{"compound": "ZrHf3O8", "space_group": "C222", "method": "PW91", "computed minimum direct energy gap [eV]": 4.349}
{"compound": "In4Ga4P5As3", "space_group": "Cm", "system": "Cm order with 58% unlike pairs", "method": "HSE06@PBE", "computed minimum direct energy gap [eV]": 0.917}
{"compound": "MgZnO2", "space_group": "P-4m2", "method": "LDA+U", "computed minimum direct energy gap [eV]": 2.358, "expt.": "MgZnO2 (alloy, P63mc): band gap 4.5 eV (film)"}
{"compound": "HgZnS2", "space_group": "P3m1", "method": "PBE0", "computed minimum direct energy gap [eV]": 1.536}
{"compound": "Na2H6SnSe6", "system": "2D sheet", "method": "PBEsol", "computed minimum direct energy gap [eV]": 1.962}
{"compound": "beta-tungsten disilicide", "system": "-4.5% biaxial strain in the (0001) plane", "method": "revPBE", "computed minimum direct energy gap [eV]": 0.681}
{"compound": "In2GaAlN4", "space_group": "I-4", "system": "-1.5% biaxial strain in the (001) plane", "method": "PBE0@PBE", "computed minimum direct energy gap [eV]": 2.732}
{"compound": "CuGaAsBr", "space_group": "I2_12_12_1", "method": "HSE06", "computed minimum direct energy gap [eV]": 1.199}
{"compound": "rutile tin dioxide", "space_group": "P4_2/mnm", "method": "HSE06@PBE", "computed minimum direct energy gap [eV]": 2.346, "expt.": "band gap 3.59 eV (rutile, direct forbidden)"}
{"compound": "Pb6SnSe7", "space_group": "I4/mmm", "method": "LDA", "remark": "doubtful: the gap is so narrow that the bands may be crossed or inverted", "computed minimum direct energy gap [eV]": 0.103}
{"compound": "InPS4", "space_group": "I-4", "system": "+1% uniaxial strain along [100]", "method": "LDA", "computed minimum direct energy gap [eV]": 2.241, "expt.": "unstrained InPS4 (I-4): band gap 3.44 eV"}
{"compound": "Ba3SrNb2O9", "space_group": "P6_3/mmc", "method": "PW91", "computed minimum direct energy gap [eV]": 3.399}
{"compound": "InGaSe2", "space_group": "P3m1", "system": "-1.5% uniaxial strain along [11-20]", "method": "PBEsol+D3(BJ)", "computed minimum direct energy gap [eV]": 0.428}
{"compound": "MgB2Br8", "space_group": "P-3m1", "method": "PBE0@PBE", "computed minimum direct energy gap [eV]": 4.085}
{"compound": "cubic aluminum antimonide", "system": "-3% uniaxial strain along [111], other dimensions held", "method": "LDA", "computed minimum direct energy gap [eV]": 1.533, "expt.": "unstrained AlSb (F-43m): smallest direct gap 2.3 eV"}
{"compound": "zinc silicon nitride", "space_group": "P3m1", "method": "GW (G₀W₀@PBE)", "computed minimum direct energy gap [eV]": 1.749}
{"compound": "spinel Y2CdS4", "space_group": "Fd-3m", "system": "+3% biaxial strain in the (001) plane, other dimensions held", "method": "LDA", "computed minimum direct energy gap [eV]": 0.838}
{"compound": "Ag6STeBr2", "space_group": "C2", "method": "HSE06@PBE", "computed minimum direct energy gap [eV]": 1.292}
{"compound": "ZnSnS2", "space_group": "P-6m2", "method": "HSE06@PBE", "computed minimum direct energy gap [eV]": 1.301}
{"compound": "hafnium silicate", "space_group": "I-4m2", "method": "HSE06", "computed minimum direct energy gap [eV]": 5.628}
{"compound": "AgYSe2", "space_group": "P3m1", "system": "on the lattice of AgBiSe2", "method": "HSE06@PBE", "computed minimum direct energy gap [eV]": 1.960}
{"compound": "NaBiO2", "space_group": "P4mm", "method": "PBE+D3(BJ)", "computed minimum direct energy gap [eV]": 1.570}
{"compound": "w-boron nitride", "space_group": "P6_3mc", "system": "-1.2% biaxial strain in the (0001) plane", "method": "PBE", "computed minimum direct energy gap [eV]": 8.265, "expt.": "BN (hexagonal (layered), P63/mmc): smallest direct gap 6.42 eV (film, 300 K, photocurrent excitation spectroscopy)"}
{"compound": "GeSe", "system": "sheet, -1% biaxial strain in its plane", "method": "HSE06@PBE", "computed minimum direct energy gap [eV]": 1.141}